{"formula": "monoclinic TiPtGeSi", "sg": "Pm, #6", "xc": "SevenNet-0 (machine-learned potential)", "E_form [eV atom⁻¹]": -0.58}
{"formula": "TaTiW2", "sg": "Pmma", "case": "4 + 4 superlattice", "xc": "DFT-PBEsol", "E_form [eV atom⁻¹]": -0.01}
{"formula": "trigonal Ru6Co4CuNi", "sg": "P3m1, #156", "case": "1 + 1 superlattice", "xc": "DFT-HSE06", "remark": "doubtful: it includes the strain energy of another functional's geometry", "E_form [eV atom⁻¹]": 0.06}
{"formula": "orthorhombic Ag2In", "sg": "Cmcm, #63", "xc": "DFT-r2SCAN", "E_form [eV atom⁻¹]": -0.05}
{"formula": "monoclinic CuAgIn2Te4", "sg": "Pm, #6", "case": "2 + 2 superlattice", "xc": "DFT-PBEsol", "E_form [eV atom⁻¹]": -0.17}
{"formula": "tetragonal CuRuAl2", "sg": "P4/mmm, #123", "case": "4 + 4 superlattice", "xc": "DFT-HSE06", "remark": "doubtful: it includes the strain energy of another functional's geometry", "E_form [eV atom⁻¹]": -0.56}
{"formula": "cubic WRe4Al", "sg": "F-43m, #216", "xc": "DFT-r2SCAN", "E_form [eV atom⁻¹]": 0.28}
{"formula": "orthorhombic GdCu2", "sg": "Imma, #74", "xc": "DFT-r2SCAN", "E_form [eV atom⁻¹]": -0.20}
{"formula": "Zr2Pd4ZnGa", "sg": "P-3m1", "case": "1 + 1 superlattice", "xc": "DFT-r2SCAN", "E_form [eV atom⁻¹]": -0.74}
{"formula": "Zr2Fe3W", "sg": "R-3m", "xc": "DFT-PBEsol", "E_form [eV atom⁻¹]": -0.24}
{"formula": "orthorhombic AgIn", "sg": "Pnma, #62", "xc": "DFT-r2SCAN", "E_form [eV atom⁻¹]": -0.02}
{"formula": "cubic V6MoFe", "sg": "Pm-3, #200", "xc": "DFT-HSE06", "E_form [eV atom⁻¹]": 0.15}
{"formula": "hexagonal Ti6HfAl", "sg": "P-6m2, #187", "case": "1 + 1 superlattice", "xc": "DFT-r2SCAN", "E_form [eV atom⁻¹]": -0.08}
{"formula": "tetragonal Ti2CoAl2", "sg": "I4mm, #107", "xc": "DFT-r2SCAN", "E_form [eV atom⁻¹]": -0.44}
{"formula": "WIr2Pt2", "sg": "P4/n", "case": "2 + 2 superlattice", "xc": "DFT-r2SCAN", "E_form [eV atom⁻¹]": -0.21}
{"formula": "triclinic ordered CuIn0.5Al0.5STe0.5Se0.5", "sg": "P1, #1", "case": "2 + 2 superlattice", "xc": "PET-MAD-S 1.6 (machine-learned potential)", "E_form [eV atom⁻¹]": -0.65}
{"formula": "cubic PbTiS3", "sg": "Pm-3m, #221", "xc": "DFT-PBEsol", "E_form [eV atom⁻¹]": -0.83}
{"formula": "hexagonal SrAgBi", "sg": "P6_3mc, #186", "xc": "DFT-HSE06", "E_form [eV atom⁻¹]": -0.72}
{"formula": "Hf4Co2NiPt", "sg": "Pm", "case": "1 + 1 superlattice", "xc": "DFT-r2SCAN", "E_form [eV atom⁻¹]": -0.57}
{"formula": "orthorhombic W2BC2", "sg": "Imm2, #44", "xc": "r2SCAN+rVV10", "remark": "doubtful: it includes the strain energy of another functional's geometry", "E_form [eV atom⁻¹]": 0.48}
{"formula": "AlB2-type MgB2", "sg": "P6/mmm, #191", "xc": "AM05", "E_form [eV atom⁻¹]": -0.12, "observed": "formation enthalpy = -51.5 kJ/mol (calorimetry)"}
{"formula": "monoclinic ScInTeSe", "sg": "Pm, #6", "case": "1 + 1 superlattice", "xc": "PET-OMat-S (machine-learned potential)", "E_form [eV atom⁻¹]": -0.82}
{"formula": "tetragonal Ti2Co4IrPt", "sg": "P4/mmm, #123", "case": "1 + 1 superlattice", "xc": "BEEF-vdW", "E_form [eV atom⁻¹]": -0.43}
{"formula": "tetragonal Lu2BiO2", "sg": "I4/mmm, #139", "xc": "DFT-PBEsol", "E_form [eV atom⁻¹]": -2.70}
{"formula": "tetragonal Th2CuAgAs2O2", "sg": "P-4m2, #115", "xc": "DFT-r2SCAN", "E_form [eV atom⁻¹]": -2.08}
{"formula": "tetragonal GdZn2SiGe", "sg": "P4/mmm, #123", "case": "1 + 1 superlattice", "xc": "MACE-MPA-0 (machine-learned potential)", "E_form [eV atom⁻¹]": -0.38}
{"formula": "rhombohedral ordered AgAl0.5Ga0.5O2", "sg": "R-3m, #166", "case": "1 + 1 superlattice", "xc": "r2SCAN+D3(BJ)", "E_form [eV atom⁻¹]": -1.82}
{"formula": "ZnSnO3", "case": "free-standing 2D crystal", "xc": "DFT (LDA)", "E_form [eV atom⁻¹]": -1.61}
{"formula": "monoclinic V2Rh", "sg": "C2/m, #12", "xc": "DFT-r2SCAN", "E_form [eV atom⁻¹]": -0.30}
{"formula": "hexagonal ordered Cs2.5K0.5Sb", "sg": "P-6m2, #187", "xc": "DFT (LDA)", "remark": "doubtful: it includes the strain energy of another functional's geometry", "E_form [eV atom⁻¹]": -0.53}
{"formula": "Y3ZnN", "sg": "Pm-3m", "xc": "DFT-PBEsol", "E_form [eV atom⁻¹]": -0.87}
{"formula": "monoclinic TaNbCo3Ru", "sg": "P2/c, #13", "case": "2 + 2 superlattice", "xc": "DFT-PBEsol", "E_form [eV atom⁻¹]": -0.19}